Q: What does DSH give for Sn2CdO2I2 in C2/m?
A: The calculated smallest valence-to-conduction band gap at the same k-point is 2.883 eV.

Task: estimate the HLE17 result for hexagonal Gd2O3 in P-3m1.
Answer: net magnetization 2.80 μB/atom

As measured, unstrained Mn3Sn (P63/mmc) has an ordered moment of 3 μB (for Mn, by neutron diffraction).
Task: estimate the HISS result for Mn3Sn in P63/mmc (sheared by +2.4% between the [0001] and [1-100] axes).
Answer: electronic DOS in a window of about ±0.2 eV centered on the Fermi energy 0.393 states/eV per atom, spin polarization near EF -37.16 % and maximum local spin moment 3.778 μ_B

Q: What does PBEsol give for Na2ScSbSe4 in P2/m (remark: doubtful)?
A: The mean high-frequency relative permittivity is 9.582 and the long-wavelength refractive index n∞ averaged over polarisation directions is 3.095.

Task: estimate the MACE-MPA-0 (machine-learned potential) result for FeCo4Pt in F-43m.
Answer: Hill-averaged shear modulus GH 99.37 GPa, polycrystalline Young's modulus (Hill) 260.1 GPa, C11 340.3 GPa, C12 169.4 GPa, C44 109.9 GPa and VRH Poisson's ratio 0.308

Q: What does r2SCAN give for Sr2Au3Ag4 in Fmmm?
A: The cell parameter a is 5.558 Å, the unit-cell edge length b is 9.718 Å, the unit cell dimension c is 14.47 Å, the density ρ is 10.18 g/cm3, the avg. NN distance rNN is 2.881 Å and the shortest center-to-vertex distance in the Sr coordination polyhedron is 3.271 Å.

Task: estimate the r2SCAN result for ScAgZnAl in F-43m.
Answer: density ρ 6.025 g/cm3, avg. NN distance rNN 2.800 Å, cell parameter a 6.466 Å and average distance from the Ag site to its 8 nearest neighbors 2.800 Å

Task: estimate the r2SCAN+D3(BJ) result for C34H20F4O2 in P-1 (at 1.5 GPa).
Answer: calculated band gap Eg 1.10 eV

In experiments on SnS2 (CdI2 type, P-3m1), the smallest direct gap is 2.88 eV (single crystal, forbidden direct transitions, optical absorption).
Q: What does TASK give for SnS2 in R-3m?
A: The calculated smallest valence-to-conduction band gap at the same k-point is 2.479 eV.

Task: estimate the PET-OMat-S (machine-learned potential) result for Ti2Mn2VNiAl2 in P-4m2 (remark: doubtful: it relaxed to a cell whose proportions differ from the given one's by over 8%).
Answer: lowest Γ-point phonon frequency excluding acoustic modes (imaginary reported as negative) 131.7 cm⁻¹

Task: estimate the r2SCAN result for Nb3Pb2 in P4/mbm.
Answer: cell volume per atom 20.9 A^3/atom

Task: estimate the PBEsol result for MgCd4Zn2Te7 in Imm2.
Answer: hole conductivity effective mass (directional harmonic mean) 0.195 m0

Q: What does r2SCAN give for InS2 in P-3m1?
A: The electronic DOS in a window of about ±0.2 eV centered on the Fermi energy is 0.714 states/eV per atom and the mean Fermi velocity ⟨vF⟩ is 4.898 10⁵ m/s.

Q: What does HSE12s give for Be2Hf in P6/mmm?
A: The cell volume per atom is 13.0 A^3/atom.

Task: estimate the MACE-MPA-0 (machine-learned potential) result for Cs2AuBi in Cmcm ((100) biaxial strain, ε∥ = +3%, ε⊥ = 0).
Answer: E_strained − E_unstrained 7.009 meV atom⁻¹ and mean biaxial stress (tension positive) 0.726 GPa

Q: What does PET-MAD-S 1.6 (machine-learned potential) give for Sc4AuCu2Zn in R-3m?
A: The lowest Γ-point phonon frequency excluding acoustic modes (imaginary reported as negative) is 55.26 cm⁻¹.

Task: estimate the PBEsol result for BaPbGa4O8 in Pm (same cell size and shape as BaPbAl4O8).
Answer: hole conductivity effective mass (directional harmonic mean) 1.843 m0

Task: estimate the HSE06 result for TiNi4Zn2Ge in P4/mmm.
Answer: cell volume per atom 12.2 A^3/atom

Q: What does PET-MAD-S 1.6 (machine-learned potential) give for Ba2Cu4Sn3Bi in P-4m2 ((100) plane strained biaxially by -1%)?
A: The E_strained − E_unstrained is 1.520 meV atom⁻¹ and the mean biaxial stress (tension positive) is -1.028 GPa.

Q: What does r2SCAN give for Ca2WInO6 in Fm-3m (remark: doubtful: the average over energy may be far from the value at the Fermi level itself, and can even change the other way)?
A: The electronic DOS in a window of about ±0.2 eV centered on the Fermi energy is 0.727 states/eV per atom.

Task: estimate the r2SCAN result for CsRbPtCl4Br2 in I-4m2.
Answer: average electron effective mass 0.69 m0

Q: What does PBEsol give for Mn2Al in I4/mmm ((110) plane strained biaxially by +0.5%)?
A: The cell volume per atom is 11.3 A^3/atom.

Q: What does PBEsol give for LaLuSc2Se6 in P3m1 (under uniaxial strain of -4.5% in the [1-100] direction, other dimensions fixed)?
A: The hole conductivity effective mass (directional harmonic mean) is 0.254 m0, the E_strained − E_unstrained is 13.00 meV atom⁻¹ and the uniaxial stress σ (positive in tension) is -3.793 GPa.

Task: estimate the PBEsol result for Sr2Zn2As3 in C2/m ((001) plane strained biaxially by -3.6%).
Answer: E_strained − E_unstrained 22.62 meV atom⁻¹ and mean biaxial stress (tension positive) -4.275 GPa

Task: estimate the LDA (VWN) result for VSeTe in P3m1.
Answer: electronic DOS in a window of about ±0.2 eV centered on the Fermi energy 0.712 states/eV per atom, mean Fermi velocity ⟨vF⟩ 2.253 10⁵ m/s, spin polarization near EF 10.27 % and maximum local spin moment 0.770 μ_B

Task: estimate the PET-OMAD-S (machine-learned potential) result for Mo2GaSi in P63/mmc.
Answer: lowest Γ-point phonon frequency excluding acoustic modes (imaginary reported as negative) 118.8 cm⁻¹

Task: estimate the DD-RSH-CAM result for C4H3F2N in Pbca (pressure: 1 GPa).
Answer: calculated smallest valence-to-conduction band gap at the same k-point 6.571 eV

Task: estimate the MACE-MPA-0 (machine-learned potential) result for Ti2Co2In in P4/mbm (remark: without LO-TO splitting).
Answer: maximum zone-center phonon frequency (no LO-TO splitting) 250 cm⁻¹

When ScV0.5P0.5O4 (alloy, I41/amd) at ambient pressure is measured, the band gap is 3.46 eV (295 K, diffuse reflectance).
Q: What does HSE06 give for Sc2VPO8 in I-4m2 (pressure: 3 GPa)?
A: The calculated band gap Eg is 4.56 eV.

Task: estimate the PET-OMat-S (machine-learned potential) result for Ca2PdGa3 in Fmmm.
Answer: lowest Γ-point phonon frequency excluding acoustic modes (imaginary reported as negative) -72.84 cm⁻¹

Q: What does rVV10 give for C6H14AgN4O12 in P-1 (-1% biaxial strain in the (001) plane)?
A: The E_strained − E_unstrained is 0.280 meV atom⁻¹ and the mean biaxial stress (tension positive) is -0.458 GPa.

Q: What does PBEsol give for SrRhBr6 in R-3m (remark: without LO-TO splitting)?
A: The maximum zone-center phonon frequency (no LO-TO splitting) is 238 cm⁻¹.